First-principles data

tetragonal NaBaAgSnSe₄ in I4̄ was studied in HSE, where its theoretical band-gap energy equals 1.70 eV.
Experiment gives CuAgZnSnS4 (I-4) a band gap of 1.57 eV (film, reflectance). tetragonal CuAgZnSnS₄ in I4̄ was studied in M05-2X, where its theoretical band-gap energy equals 3.71 eV.
HfPtAg2 in I4/mmm (on the lattice of HfPtPd2) was studied in GGA-PBEsol, where its theoretical band-gap energy equals 0.00 eV.
tetragonal InGa₂P₂As in I4̄m2 was studied in HSE12, where its theoretical band-gap energy equals 1.89 eV.
orthorhombic LaYPtPd in Amm2 was studied in HSE, where its theoretical band-gap energy equals 0.00 eV.
Within GGA-PBEsol, Ag2MnPbS4 in I-42m is found to have a theoretical band-gap energy of 0.00 eV.
Within HSE, cubic VFeSb in F4̄3m (at a pressure of 2.5 GPa) is found to have a theoretical band-gap energy of 1.43 eV.
Within HSE, trigonal HfV₅ in P3̄m1 is found to have a theoretical band-gap energy of 0.00 eV.
Within HSE, wolframite InTaO4 in P2/c is found to have a theoretical band-gap energy of 5.30 eV.
hexagonal BaPdP in P6₃/mmc (in the BaCuP lattice) was studied in HSE, where its theoretical band-gap energy equals 0.00 eV.
tetragonal Ba₄Hf₃O₁₀ in I4/mmm (at a pressure of 2 GPa) was studied in r²SCAN0, where its theoretical band-gap energy equals 6.30 eV.
CsRbBr2 in P4/mmm (on the lattice of CsRbCl2) was studied in DD-r²SCANH, where its theoretical band-gap energy equals 7.49 eV.
tetragonal SrCa₂NAs in P4/mmm was studied in LDA, where its theoretical band-gap energy equals 0.20 eV.
Mg3Al in Fmmm was studied in SCAN, where its theoretical band-gap energy equals 0.00 eV.
Within r²SCAN, monoclinic Ta₄CuAgAl₆ in C2/m is found to have a theoretical band-gap energy of 0.00 eV.
In the lab, unstrained GaN (wurtzite, P63mc) shows a band gap of 3.4 eV (optical). Within HSE, wurtzite GaN in P63mc (+4.5% shear strain between [11-20] and [1-100]) is found to have a theoretical band-gap energy of 3.05 eV.